Compound & Space group & Functional & Remark & Result & measured \\
\hline
MgNb$_{4}$O$_{10}$ & P1 & DFT-r2SCAN & - & optical permittivity ε$_{opt}$ 8.60; lattice contribution to the static dielectric constant 19.9; refractive index n 2.93; birefringence Δn 0.828; below-gap reflectance 0.241; α$_{el}$ 30.3 Å³ per formula unit & - \\
Ag$_{3}$S$_{4}$V & Pmn2$_{1}$ & DFT-r2SCAN & - & optical permittivity ε$_{opt}$ 10.0; lattice contribution to the static dielectric constant 3.50; refractive index n 3.17; birefringence Δn 0.122; below-gap reflectance 0.271; α$_{el}$ 31.7 Å³ per formula unit & - \\
Bi2O2Se & C2/c & r²SCAN and r²SCAN+rVV10 & - & optical permittivity ε$_{opt}$ 10.2; lattice contribution to the static dielectric constant 46.3; refractive index n 3.19; birefringence Δn 0.512; below-gap reflectance 0.274; α$_{el}$ 17.7 Å³ per formula unit & Bi2O2Se (I4/mmm): electronic permittivity = 13.3 (single crystal, in the basal plane, infrared reflectivity fit) \\
CsF$_{3}$OV & Pbam & r²SCAN+U and HSE06 & - & optical permittivity ε$_{opt}$ 2.42; lattice contribution to the static dielectric constant 4.42; refractive index n 1.56; birefringence Δn 0.054; below-gap reflectance 0.047; α$_{el}$ 7.93 Å³ per formula unit & - \\
F$_{6}$RhTi & P$\bar{1}$ & DFT-HSE06 & - & optical permittivity ε$_{opt}$ 3.00; refractive index n 1.73; birefringence Δn 0.070; below-gap reflectance 0.072; α$_{el}$ 10.1 Å³ per formula unit & - \\
Sb$_{2}$Se$_{5}$Sn & P1 & DFT-HSE06 & - & optical permittivity ε$_{opt}$ 6.60; refractive index n 2.57; birefringence Δn 0.545; below-gap reflectance 0.193; α$_{el}$ 41.3 Å³ per formula unit & - \\
ytterbium oxychloride (YbOCl) & R$\bar{3}$m & DFT-HSE06 & - & optical permittivity ε$_{opt}$ 3.36; refractive index n 1.83; birefringence Δn 0.092; below-gap reflectance 0.087; α$_{el}$ 5.76 Å³ per formula unit & - \\
CsF$_{3}$Fe & C2/c & r²SCAN+U and HSE06 & - & optical permittivity ε$_{opt}$ 2.45; lattice contribution to the static dielectric constant 4.27; refractive index n 1.57; birefringence Δn 0.007; below-gap reflectance 0.049; α$_{el}$ 6.36 Å³ per formula unit & - \\
Ag$_{2}$AlAsS$_{4}$ & P1 & DFT-HSE06 & - & optical permittivity ε$_{opt}$ 6.07; refractive index n 2.46; birefringence Δn 0.134; below-gap reflectance 0.179; α$_{el}$ 27.2 Å³ per formula unit & - \\
titanium(IV) sulfate (Ti(SO$_{4}$)$_{2}$) & R3 & DFT-HSE06 & - & optical permittivity ε$_{opt}$ 3.14; refractive index n 1.77; birefringence Δn 0.017; below-gap reflectance 0.078; α$_{el}$ 14.7 Å³ per formula unit & - \\
Ba$_{2}$Cu$_{2}$O$_{10}$PtSrY$_{2}$ & C2/m & DFT-HSE06 & - & optical permittivity ε$_{opt}$ 4.27; refractive index n 2.07; birefringence Δn 0.160; below-gap reflectance 0.121; α$_{el}$ 31.4 Å³ per formula unit & - \\
CaLa$_{2}$O$_{6}$Rh & P2$_{1}$/c & DFT-HSE06 & - & optical permittivity ε$_{opt}$ 4.91; refractive index n 2.21; birefringence Δn 0.032; below-gap reflectance 0.143; α$_{el}$ 18.4 Å³ per formula unit & - \\
F$_{3}$Sn & Fm$\bar{3}$m & DFT-HSE06 & - & optical permittivity ε$_{opt}$ 2.30; refractive index n 1.52; birefringence Δn 0.000; below-gap reflectance 0.042; α$_{el}$ 5.94 Å³ per formula unit & - \\
O$_{6}$SnTa$_{2}$ & C2/m & DFT-r2SCAN & has imaginary modes & optical permittivity ε$_{opt}$ 4.89; refractive index n 2.21; birefringence Δn 0.196; below-gap reflectance 0.142; α$_{el}$ 17.6 Å³ per formula unit; highest polar longitudinal optical phonon frequency 842 cm⁻¹ & O6SnTa2 (C2/c): refractive index = 2.388 (at 589 nm, least principal value) \\
AgBaFS & P4/nmm & DFT-HSE06 & - & optical permittivity ε$_{opt}$ 4.51; refractive index n 2.12; birefringence Δn 0.220; below-gap reflectance 0.129; α$_{el}$ 10.9 Å³ per formula unit & - \\
La3NbO7 & Pnma & DFT-r2SCAN & - & optical permittivity ε$_{opt}$ 4.58; lattice contribution to the static dielectric constant 27.3; refractive index n 2.14; birefringence Δn 0.037; below-gap reflectance 0.132; α$_{el}$ 21.6 Å³ per formula unit & - \\
Ag$_{2}$S$_{6}$Sc$_{2}$Ti & P$\bar{3}$1m & DFT-r2SCAN & - & optical permittivity ε$_{opt}$ 11.4; lattice contribution to the static dielectric constant 23.7; refractive index n 3.38; birefringence Δn 0.146; below-gap reflectance 0.296; α$_{el}$ 40.0 Å³ per formula unit & - \\
CaCoO$_{5}$Te & C2/c & DFT-HSE06 & - & optical permittivity ε$_{opt}$ 3.58; refractive index n 1.89; birefringence Δn 0.055; below-gap reflectance 0.095; α$_{el}$ 11.5 Å³ per formula unit & - \\
Au$_{3}$Sb$_{4}$Y$_{3}$ & I$\bar{4}$3d & DFT-r2SCAN & - & optical permittivity ε$_{opt}$ 22.6; lattice contribution to the static dielectric constant 8.18; refractive index n 4.76; birefringence Δn 0.000; below-gap reflectance 0.426; α$_{el}$ 51.0 Å³ per formula unit & - \\
Bi2OF4 & C2/c & DFT-r2SCAN & - & optical permittivity ε$_{opt}$ 3.80; lattice contribution to the static dielectric constant 24.1; refractive index n 1.95; birefringence Δn 0.065; below-gap reflectance 0.104; α$_{el}$ 11.3 Å³ per formula unit & - \\
Ca$_{6}$MnN$_{5}$ & P6$_{3}$/mcm & r²SCAN and PBEsol+U & - & optical permittivity ε$_{opt}$ 6.11; lattice contribution to the static dielectric constant 7.97; refractive index n 2.47; birefringence Δn 0.019; below-gap reflectance 0.180; α$_{el}$ 30.6 Å³ per formula unit & - \\
Mg$_{2}$STe & R3m & r²SCAN and r²SCAN+rVV10 & - & optical permittivity ε$_{opt}$ 4.50; lattice contribution to the static dielectric constant 2.63; refractive index n 2.12; birefringence Δn 0.020; below-gap reflectance 0.129; α$_{el}$ 14.2 Å³ per formula unit & - \\
K3(B12H12)Br & R-3m & DFT-r2SCAN & - & optical permittivity ε$_{opt}$ 2.88; lattice contribution to the static dielectric constant 4.27; refractive index n 1.70; birefringence Δn 0.011; below-gap reflectance 0.067; α$_{el}$ 29.3 Å³ per formula unit & - \\
AuInZr & F$\bar{4}$3m & DFT-r2SCAN & - & optical permittivity ε$_{opt}$ 20.7; lattice contribution to the static dielectric constant 2.93; refractive index n 4.55; birefringence Δn 0.000; below-gap reflectance 0.409; α$_{el}$ 14.0 Å³ per formula unit & - \\